| Compound | Space group | Case | Functional | Remark | Result | experiment |
|---|---|---|---|---|---|---|
| CsErZnTe3 | Cmcm | - | HSEsol | - | formation enthalpy -1.3 eV/atom | - |
| RbNbS3 | Cmc21 | (110) surface | DFT (r2SCAN) | - | IP 5.5 eV | - |
| Cs2Sb4S7 | C2/c | - | r²SCAN+rVV10 | - | rigidity modulus 10 GPa; Young's modulus 25 GPa | - |
| Ta2Se | P4/nmm | - | r²SCAN+rVV10 | - | mean interband contribution to Im ε between 800 and 2500 nm 37.5; mean absorption cross section per unit volume of a small sphere in water at wavelengths from 700 to 1350 nm 4.4 μm² per μm³; mean absorption cross section per unit volume of a small sphere in water at wavelengths from 400 to 700 nm 15.2 μm² per μm³ | - |
| tetragonal Mn3Ta2O8 | I41/a | - | r²SCAN+U | - | calculated bandgap 2.9 eV | - |
| monoclinic Cs2Bi8Se13 | P21/m | - | r²SCAN+rVV10 | - | mass density 6.87 g cm⁻³; formation energy ΔEcp relative to the most competing phases 2 meV per atom; cohesive energy Ec 3.11 eV/atom | - |
| monoclinic Fe7Al3 | C2/m | - | r²SCAN+rVV10 | - | magnetic moment 1.7 Bohr magnetons per atom | - |
| orthorhombic Li2Pd2Ge | Immm | ISPIN = 1 | DFT (r2SCAN) | - | mass density 6.30 g cm⁻³; cohesive energy Ec 3.46 eV/atom; density of states at the Fermi energy 0.364 per eV per atom | - |
| hexagonal Sc2CuSi3 | P6/mmm | - | DFT (r2SCAN) | - | magnetic moment 0.0 Bohr magnetons per atom | - |
| tetragonal ThAsSe | P4/nmm | - | DFT (PBEsol) | - | rigidity modulus 47 GPa; Young's modulus 122 GPa | - |
| Ir3Ge7 | Im-3m | - | r²SCAN, at 300 K with vibrations | - | V(300 K) from r2SCAN with phonon contributions 16.64 Å³/atom | - |
| orthorhombic Pb3SiO8 | Immm | - | DFT (r2SCAN) | - | formation enthalpy -1.3 eV/atom | - |
| monoclinic Sb3Te2S2(2 0 -1) surface | C2/m | - | r²SCAN+rVV10 | - | workfunction 4.2 eV | - |
| orthorhombic CdAsP(0 1 0) surface | I212121 | - | DFT (r2SCAN) | - | surface formation energy 0.6 J/m2 | - |
| rhombohedral YBiO3 | R3c | - | HSE06 with spin-orbit coupling | - | direct–fundamental bandgap difference ΔEg in HSE06 with SOC 0.15 eV; ΔE_valley (VBM, HSE06) 13 meV; Rashba-like share of the spin pattern at the bottom of the conduction band (HSE06 hybrid functional) 66 % | - |
| triclinic Sr2Sc2(B2O5)(BO3)2 | P-1 | - | Boltzmann equation in the hybrid HSE06 | - | mean relative phonon linewidth at room temperature (HSE06) 9.2 % | - |
| BaCrReO6 | P312 | - | derived from displacements and Berry phases for the dielectric response (r²SCAN) | - | frequency of the softest polar mode 87 cm-1 | - |
| tetragonal RbLiTe | P4/nmm | - | strained cells' levels (r²SCAN, without spin-orbit coupling) | - | hole deformation potential 1.4 eV | - |
| Ge2Te3 | C2/c | - | HSEsol | - | atomic volume 34 Å³/atom | - |
| Ca3MoO6 | R-3 | - | r²SCANh | - | calculated smallest direct band-gap energy Eg,dir 3.84 eV; bandgap calculated with spin–orbit coupling (SOC) 3.83 eV; mass density 3.78 g cm⁻³; formation energy ΔEcp relative to the most competing phases 2 meV per atom | - |
| wolframite-type MgWO4 | - | - | r²SCAN+rVV10 | - | rigidity modulus 71 GPa; Young's modulus 184 GPa | - |
| tetragonal NbMnPd6 | P4/mmm | - | DFT (r2SCAN) | - | formation enthalpy -0.5 eV/atom | - |
| hexagonal Sc3Hf2Sb3 | P63/mcm | - | r²SCAN+rVV10, for the best-conducting or the mean polarisation | above a zero of ε1 at 0.96 eV that is too damped to count | Epl of the lowest plasmon mode (best-conducting or average polarization) 16.76 eV | - |
| cubic RuSn | P213 | - | Boltzmann equation in r²SCAN | - | proportion of κL due to wave-like phonon tunnelling at room temperature (Boltzmann equation, r2SCAN) 2.58 %; max/min LTC anisotropy at room temperature (DFT-r2SCAN + BTE) 1.00; worst-direction phonon thermal conductivity kph at room temperature (Boltzmann transport, r2SCAN) 5.02 W/(m·K); average frequency-normalised phonon linewidth at room temperature (Boltzmann transport, r2SCAN) 1.00 %; r2SCAN direction-averaged lattice thermal conductivity κL at room temperature 5 W/(m·K) | - |
| triclinic Li2CuW2O8 | P-1 | - | r²SCAN+U | - | atomic volume 11 Å³/atom | volume = 10.64 Å³/atom (diffraction) |
| tetragonal AgIn2SbTe2 | I-4m2 | - | Boltzmann equation in the hybrid HSE06 | - | κL anisotropy (max/min) at room temperature from the HSE06 phonon BTE 1.68; lowest directional lattice thermal conductivity at room temperature from the Boltzmann transport equation with HSE06 2.14 W/(m·K); mean ratio of phonon linewidth to phonon frequency at room temperature from the Boltzmann equation with HSE06 force constants 2.98 %; orientation-averaged phonon thermal conductivity at room temperature calculated with the HSE06 hybrid functional 3.11 W/(m·K) | - |
| CaNiSn3 | I4mm | (213) surface, no spin | DFT (r2SCAN) | - | surface formation energy 0.7 J/m2 | - |
| orthorhombic CaAuIn2(1 3 0) surface | Cmcm | - | r²SCAN+rVV10 | - | surface formation energy 1.0 J/m2 | - |
| monoclinic Fe4GeAs3(1 0 -1) surface | Pm | - | DFT (r2SCAN) | - | surface formation energy 1.1 J/m2 | - |
| Zr6CN2 | P42/mnm | - | DFT (r2SCAN) | - | principal plasma energy ratio ħω_p,mid/ħω_p,max 0.80; solar absorptivity of a planar surface 50 %; light transmittance τv of a layer of thickness 10 nm under daylight illumination 35 %; −Re(ε)/Im(ε) at a wavelength of 633 nm 0.00; reflectance at 633 nm 45 %; reflectance difference between polarizations at 633 nm 11 points | - |
| tetragonal Bi2NiO6 | P42/mnm | - | Boltzmann equation in r²SCAN+U | without scattering by spins | κL,max/κL,min at room temperature from the r²SCAN+U phonon BTE 1.05; lattice thermal conductivity along the least conductive direction at room temperature (BTE, r2SCAN+U) 10.72 W/(m·K); κl,avg (300 K, phonon BTE, r2SCAN+U) 10.89 W/(m·K); orientationally averaged lattice contribution to the thermal conductivity for a crystallite size of 50 nm at room temperature (DFT+U, r2SCAN functional) 5.4 W/(m·K) | - |
| monoclinic AgMn(PO4)2 | P21/c | - | r²SCAN+U | - | bulk modulus 83 GPa | - |